1. SrLaInSn in F-43m: r2SCAN meta-GGA mean atomic volume 32 Å³ per atom
2. MgScInAl in Pmmm: HSE06 hybrid DFT mean atomic volume 20 Å³ per atom
3. Cs2Na2HgSb2 in R-3m: DFT-LDA mean atomic volume 39 Å³ per atom
4. B2 NiMn, -0.8% [110] uniaxial strain: r2SCAN-L mean atomic volume 12 Å³ per atom [observed: unstrained NiMn (Pm-3m): volume = 13.23 Å³/atom (diffraction)]
5. ordered Bi2S1.5Se0.5Te in R3m: HSE06+D3(BJ) mean atomic volume 27 Å³ per atom
6. AgAl3 in P2/c: OFR2 mean atomic volume 16 Å³ per atom
7. TiMo2Al in F-43m: DFT (PBEsol) mean atomic volume 15 Å³ per atom
8. LaAu4In2 in I4/mmm: vdW-DF2 mean atomic volume 25 Å³ per atom